Computed values

monoclinic Pb2Nb2O3(SeO3)4 (C2/c) | DFT-HSE06 | atomic volume 16.0 A^3/atom; vs expt.: volume 15.45 Å³/atom (293 K, diffraction)
BiCdO2Cl (P21/m) | PBE0 | atomic volume 19.5 A^3/atom; vs expt.: volume 18.65 Å³/atom (293 K, diffraction)
cubic LaB6 (lanthanum hexaboride) (Pm-3m) | r2SCAN+D3 | atomic volume 10.1 A^3/atom; vs expt.: volume 10.26 Å³/atom (diffraction)
cubic boron nitride | revPBE | atomic volume 6.0 A^3/atom; vs expt.: volume 5.91 Å³/atom (diffraction)
LuSi (Cmcm) | DFT-PBEsol | atomic volume 19.4 A^3/atom
t-sodium thioantimonate | rVV10 | atomic volume 23.3 A^3/atom; vs expt.: volume 23.39 Å³/atom (diffraction)
B1 rubidium fluoride | r2SCAN+D4 | atomic volume 22.2 A^3/atom; vs expt.: volume 22.43 Å³/atom (diffraction)
monoclinic HfB2O5 (P2_1/c) | DFT-PBE | atomic volume 8.7 A^3/atom